{"formula": "Mg4In4Sn", "sg": "Cm, monoclinic", "xc": "DFT (PBEsol)", "density of electronic states g(E) within roughly 0.2 eV on either side of the Fermi level [states/eV per atom]": 0.416}
{"formula": "Ta2Mo4C3", "sg": "C2/m", "case": "C2/m order with 39% unlike pairs", "xc": "r2SCAN meta-GGA", "formation energy [eV atom⁻¹]": -0.3}
{"formula": "La4BiS7", "sg": "P-4m2, tetragonal", "xc": "r2SCAN meta-GGA", "average volume per atom [Å³/atom]": 24}
{"formula": "cesium manganese trichloride (CsMnCl3)", "sg": "Pm-3m, cubic", "xc": "SCAN", "magnetization M [Bohr magnetons per atom]": 0.0}
{"formula": "87R-silicon carbide", "sg": "R3m, rhombohedral", "measured": "SiC (cubic, F-43m): smallest direct gap 6.0 eV (300 K)", "xc": "DFT-LDA", "calculated minimum direct energy gap [eV]": 3.066}
{"formula": "Mo3Rh2Ni", "sg": "P-6m2, hexagonal", "xc": "r2SCAN meta-GGA", "C33 [GPa]": 467.5, "C44 [GPa]": 111.1, "ν (Hill average)": 0.369, "polycrystalline longitudinal sound velocity [km s⁻¹]": 5.829, "shear sound speed (polycrystalline) [km s⁻¹]": 2.652, "θD from elastic constants [K]": 368.4}
{"formula": "FeSnPb", "sg": "Ima2, orthorhombic", "case": "spins ferromagnetic", "xc": "DFT-LDA", "density of electronic states g(E) within roughly 0.4 eV on either side of the Fermi level [states/eV per atom]": 0.803, "spin polarization ratio near the Fermi energy [%]": -37.54, "highest spin magnetic moment among all atomic sites [μ_B]": 2.353}
{"formula": "V2Ti2O7", "sg": "Fd-3m, cubic", "case": "on the lattice of Al2Ti2O7", "xc": "PBEsol+DMFT", "calculated energy band gap [eV]": 1.1}
{"formula": "Zn3P2O8", "sg": "P-1", "xc": "MACE-MPA-0 (machine-learned potential)", "modulus of rigidity (Hill average) [GPa]": 36.42, "Young's modulus (Voigt–Reuss–Hill average) [GPa]": 93.39, "ν (Hill average)": 0.282, "polycrystalline longitudinal sound velocity [km s⁻¹]": 5.355, "shear sound speed (polycrystalline) [km s⁻¹]": 2.950, "θD from elastic constants [K]": 430.2}
{"formula": "NaCaLuF6", "sg": "P3, trigonal", "xc": "DFT (PBEsol)", "electron effective mass m* [m_0]": 0.52}
{"formula": "Ca2CuRh3", "sg": "R-3m", "xc": "DFT (PBEsol)", "density of electronic states g(E) within roughly 0.2 eV on either side of the Fermi level [states/eV per atom]": 0.996}
{"formula": "Ta4TiCrFe2", "sg": "P4/mmm", "xc": "r2SCAN meta-GGA", "remark": "doubtful", "average volume per atom [Å³/atom]": 15}
{"formula": "AuGaS2", "sg": "P4_2/m, tetragonal", "xc": "r2SCAN meta-GGA", "bulk modulus B0 [GPa]": 9}
{"formula": "ZnGa2SnO6", "sg": "R3", "case": "+2% uniaxial strain along [11-20]", "xc": "r2SCAN meta-GGA", "electron effective mass m* [m_0]": 0.23}
{"formula": "L12 AgCu3", "sg": "Pm-3m", "case": "on the lattice of PdCu3", "xc": "r2SCAN meta-GGA", "average nearest-neighbor distance [Å]": 2.597, "avg. NN distance at the Ag site (12 neighbors) [Å]": 2.597}
{"formula": "fct CoPt", "case": "spins parallel", "measured": "CoPt (P4/mmm): volume 13.34 Å³/atom (diffraction)", "xc": "DFT-LDA", "average volume per atom [Å³/atom]": 13}